Computed values

We ran GFN1-xTB (tight binding) on ramsdellite TiO₂ and found that its volume is 9.8 Å³ per atom. Experimentally, it has a volume of 11.43 Å³/atom (diffraction). When As2 In7 P2 Sb3 [#160] ([0001] axis strained uniaxially by -1.2%) is calculated with PET-OMat-S (machine-learned potential), the energy relative to the unstrained cell is 1.102 meV/atom and the uniaxial stress, positive in tension is -0.919 GPa. When Ga1 N2 Y1 [#115] is calculated with GW (G₀W₀@PBEsol), the calculated band gap is 1.24 eV. When Ca2RuGa3 [R-3m] is calculated with HSE06, the density of states within about 0.2 eV of the Fermi level is 0.399 states/eV per atom.